Simulation summary

VTaC2 (P4/mmm) by PBE -> cell volume per atom 10.3 Å^3/atom
Ta3SeS3 (Cm, monoclinic) by MACE-MPA-0 (machine-learned potential) -> cell volume per atom 18.1 Å^3/atom
La4MgZn3 (Im-3m) by r2SCAN -> cell volume per atom 27.5 Å^3/atom
C40 tantalum disilicide (P6422, hexagonal) by PBEsol -> cell volume per atom 14.3 Å^3/atom [observed: volume = 14.47 Å³/atom (diffraction)]